Simulation summary

## trigonal LiAlS2 (lithium aluminum disulfide) (P-3m1)
AM05 results
hole mass (harmonic mean over directions): 0.657 m_e

## In3GaSeS3 (Pm), -3% biaxial strain in the (001) plane
PET-OMat-S (machine-learned potential) results
energy relative to the unstrained cell: 5.502 meV/atom
mean in-plane stress, positive in tension: -1.087 GPa

## tetragonal AuCu4 (I4/m)
EAM (force field) results
volume: 12.9 Å³/atom

## trigonal BaYZn2Ge2 (P-3m1), on the lattice of BaCaZn2Ge2
r2SCAN results
mean distance to the nearest neighbour: 2.785 Å
mean distance from the Y site to its 12 nearest neighbours: 3.153 Å

## tetragonal MgAl2GeN4 (I-42m), -1.5% biaxial strain in the (100) plane
r2SCAN results
calculated smallest direct gap: 4.012 eV

## orthorhombic In2GaAl3Sb6 (C222)
PET-MAD-S 1.6 (machine-learned potential) results
bulk modulus: 47 GPa

## Zn3Sc2O6 (R3m)
PBEsol results
remark: doubtful
lattice thermal conductivity along the c axis at 300 K: 5.865 W/(m K)

## monoclinic Ir2Bi2SeS (P2_1)
HSE06 results
density: 12.56 g/cm³
mean distance to the nearest neighbour: 2.537 Å
lattice constant a: 6.226 Å
lattice constant b: 6.227 Å
lattice constant c: 6.228 Å
β of the conventional cell: 90.74 °

## tetragonal ZrMoAl6 (P4/mmm)
HSE06 results
calculated band gap: 0.00 eV

## cubic TiCrNiAl (F-43m)
r2SCAN+rVV10 results
largest spin moment on one atom: 3.720 μB

## orthorhombic Hg3ZnSe2Te2 (Amm2)
PBEsol results
volume: 29.9 Å³/atom

## orthorhombic HfSi2GeO8 (Cmm2)
LC-ωPBE results
calculated band gap: 10.45 eV

## tetragonal Pd5AgS (P4/mmm)
HISS results
lowest optical phonon at the zone centre (negative if imaginary): 63.72 cm⁻¹

## cubic CuZn3Te4 (P-43m), +2% biaxial strain in the (110) plane
PBEsol results
energy relative to the unstrained cell: 4.579 meV/atom
mean in-plane stress, positive in tension: 1.391 GPa

## trigonal Sn2PtS3Se3 (P3m1), +2.4% uniaxial strain along [0001], other dimensions held
r2SCAN+D3(BJ) results
remark: without LO-TO splitting
top optical phonon: 337 cm-1

## rock-salt zirconium nitride (Fm-3m)
PET-OMAD-S (machine-learned potential) results
Poisson's ratio (Hill average): 0.265
longitudinal speed of sound in a polycrystal: 7.513 km/s
transverse speed of sound in a polycrystal: 4.251 km/s
elastic Debye temperature: 618.7 K
measured: Poisson's ratio 0.25, Debye temperature 515 K (calorimetric, heat capacity)